First-principles data

When C7H4Br2O (P21/m) is calculated with HSE06+D3, the mean atomic volume is 13 A^3/atom. In the lab, C7H4Br2O (P21/m) shows a volume of 12.96 Å³/atom (123 K, diffraction).

We ran AM05 on GeCl2F (I4/mmm) and found that its mean atomic volume is 25 A^3/atom.

When BrI3Ta (No. 12) is calculated with r²SCAN+D3(BJ), the mean atomic volume is 35 A^3/atom.

We ran r²SCAN on Pd3Cd (Pm-3m) and found that its mean atomic volume is 16 A^3/atom.

We ran r²SCAN on ordered CaIn0.5Ga0.5N (No. 99) and found that its mean atomic volume is 17 A^3/atom.

When Bi3SbSeTe5 (No. 160) is calculated with rev-vdW-DF2, the mean atomic volume is 33 A^3/atom.

When BeCd2MgTe4 (No. 156) is calculated with GGA-PBEsol, the mean atomic volume is 31 A^3/atom.

We ran MS-PBEl on Al4FeSc2Si2 (No. 139) and found that its mean atomic volume is 17 A^3/atom.

When Co3Al3Si (R-3m) is calculated with HISS, the mean atomic volume is 12 A^3/atom.

We ran GGA-PBEsol on LiNbO3-type zinc metastannate (No. 161) (under uniaxial strain of +1.2% in the [1-100] direction) and found that its mean atomic volume is 11 A^3/atom.

When Hg5MgS2Te4 (No. 156) ((0001) in-plane biaxial strain of -1.2%) is calculated with GGA-PBEsol, the mean atomic volume is 31 A^3/atom.

When Be2C3 (No. 58) is calculated with MACE-MPA-0 (machine-learned potential) (remark: doubtful: it relaxed to a cell whose proportions differ from the given one's by over 8%), the mean atomic volume is 8 A^3/atom.

We ran r²SCAN on Al5PSb4 (I-4) (at 3 GPa) and found that its mean atomic volume is 26 A^3/atom.

We ran r²SCAN on ordered Ru3Al2Si0.5Ge0.5 (No. 12) (under uniaxial strain of +1% in the [100] direction) and found that its mean atomic volume is 13 A^3/atom.

We ran PET-OMAD-S+D3(BJ) (machine-learned potential) on C3H6N2S (No. 14) and found that its mean atomic volume is 9 A^3/atom. Experiment gives it a volume of 9.55 Å³/atom (120 K, diffraction).

We ran BEEF-vdW on NbRh5V4 (No. 123) and found that its mean atomic volume is 14 A^3/atom.

We ran r²SCAN on Co4NiPd3 (No. 71) and found that its mean atomic volume is 13 A^3/atom.

We ran HSE on ordered LiBa0.5Sr0.25Ca0.25P (No. 12) (under uniaxial strain of +1.5% in the [100] direction) and found that its mean atomic volume is 23 A^3/atom.

We ran WC on GeSc4Te3 (No. 221) and found that its mean atomic volume is 24 A^3/atom.

We ran HSE on Ba3Cu2P4 (No. 12) and found that its mean atomic volume is 23 A^3/atom.

We ran TPSSh on ordered Mg0.5Hg0.5S0.25Te0.75 (No. 156) and found that its mean atomic volume is 32 A^3/atom.

When La326 (No. 139) (under 2 GPa) is calculated with BEEF-vdW, the mean atomic volume is 14 A^3/atom. In the lab, La3Ni2O6 (I4/mmm) at ambient pressure shows a volume of 13.83 Å³/atom (298 K, diffraction).

When SbSn3 (No. 122) is calculated with rMS-RPBEl, the mean atomic volume is 28 A^3/atom.

We ran HSE on ordered Ta0.5Nb0.5As (No. 44) ((001) in-plane biaxial strain of -1.2%) and found that its mean atomic volume is 17 A^3/atom.